Q: What does hybrid DFT (HSE06) give for tetragonal Ba3Sc2O6 [I4/mmm]?
A: The computed direct gap Eg^dir is 3.41 eV.

Q: What does hybrid DFT (HSE06) give for tetragonal SrCuTeF [P4/nmm]?
A: The computed direct gap Eg^dir is 2.54 eV and the computed electronic band gap Eg with SOC included is 2.33 eV.

Task: estimate the hybrid DFT (HSE06) result for monoclinic Sr2MgUO6 [P21/c].
Answer: computed direct gap Eg^dir 4.04 eV

Q: What does hybrid DFT (HSE06) give for triclinic Y6Bi17TiO36 [P1]?
A: The computed direct gap Eg^dir is 1.87 eV.

Task: estimate the r2SCANh result for monoclinic YBi24Ga7O48 [Cm].
Answer: computed direct gap Eg^dir 3.39 eV, computed electronic band gap Eg with SOC included 3.00 eV and ρ 8.45 g cm⁻³

Task: estimate the hybrid DFT (HSE06) result for tetragonal LuBiO4 [P4/nbm].
Answer: computed direct gap Eg^dir 2.36 eV, computed electronic band gap Eg with SOC included 2.37 eV, ρ 9.84 g cm⁻³ and E_hull (compound itself excluded from the hull) 24 meV atom⁻¹

Q: What does r2SCAN+rVV10 give for monoclinic YAgTe2 [Cm]?
A: The computed direct gap Eg^dir is 0.64 eV.

Task: estimate the hybrid DFT (HSE06) result for Ga2GeTe4 [I-4].
Answer: computed direct gap Eg^dir 1.62 eV

Q: What does hybrid DFT (HSE06) give for AgCdGaTe3 [C222]?
A: The computed direct gap Eg^dir is 1.00 eV and the computed electronic band gap Eg with SOC included is 0.75 eV.

Q: What does hybrid DFT (HSE06) give for monoclinic Na2Zn3SnP4 [Cm]?
A: The computed direct gap Eg^dir is 0.98 eV and the computed electronic band gap Eg with SOC included is 0.98 eV.

Task: estimate the hybrid DFT (HSE06) result for monoclinic SrYF5 [C2/c].
Answer: computed direct gap Eg^dir 9.54 eV

Q: What does DFT (r2SCAN) give for Ba6La2Fe4O15 [Cc]?
A: The computed direct gap Eg^dir is 2.07 eV.

Q: What does hybrid DFT (HSE06) give for orthorhombic LuMgGaS4 [Imma]?
A: The computed direct gap Eg^dir is 1.95 eV.

Task: estimate the hybrid DFT (HSE06) result for MgCd2Se3 [Imm2].
Answer: computed direct gap Eg^dir 2.12 eV and computed electronic band gap Eg with SOC included 2.00 eV

Q: What does hybrid DFT (HSE06) give for layered LiRhO2?
A: The computed direct gap Eg^dir is 3.40 eV and the computed electronic band gap Eg with SOC included is 3.40 eV.

Task: estimate the hybrid DFT (HSE06) result for rhombohedral Sn3WO6 [R-3].
Answer: computed direct gap Eg^dir 1.57 eV

Q: What does hybrid DFT (HSE06) give for rhombohedral Rb4MgF6 [R-3c]?
A: The computed direct gap Eg^dir is 7.85 eV.

Task: estimate the hybrid DFT (HSE06) result for tetragonal K2MgSnS4 [I-4].
Answer: computed direct gap Eg^dir 3.58 eV

Q: What does HSE06+D3 give for monoclinic BaTeO3 (barium tellurite) [P21/m]?
A: The computed direct gap Eg^dir is 3.80 eV, the computed electronic band gap Eg with SOC included is 3.78 eV, the ρ is 5.80 g cm⁻³ and the E_hull (compound itself excluded from the hull) is -20 meV atom⁻¹.
Experiment gives it a smallest direct gap of 3.8 eV (powder, diffuse reflectance) and an optical gap of 3.8 eV (from a Tauc plot for direct transitions, at an unstated temperature, by diffuse reflectance, on a powder).

Task: estimate the hybrid DFT (HSE06) result for SrCa4O5 [I4/m].
Answer: computed direct gap Eg^dir 5.23 eV, computed electronic band gap Eg with SOC included 5.16 eV, ρ 3.76 g cm⁻³ and E_hull (compound itself excluded from the hull) 22 meV atom⁻¹

Task: estimate the r2SCAN+rVV10 result for HgCd2Te3 [I-4m2].
Answer: computed direct gap Eg^dir 0.57 eV

Task: estimate the hybrid DFT (HSE06) result for monoclinic AgCuZnSiTe4 [Pc].
Answer: computed direct gap Eg^dir 1.74 eV, ρ 5.65 g cm⁻³ and E_hull (compound itself excluded from the hull) -12 meV atom⁻¹

Task: estimate the hybrid DFT (HSE06) result for monoclinic Sr2ZnO3 [C2/c].
Answer: computed direct gap Eg^dir 4.16 eV

Task: estimate the hybrid DFT (HSE06) result for tetragonal SrAu2O4 [I41/a].
Answer: computed direct gap Eg^dir 3.30 eV and computed electronic band gap Eg with SOC included 3.17 eV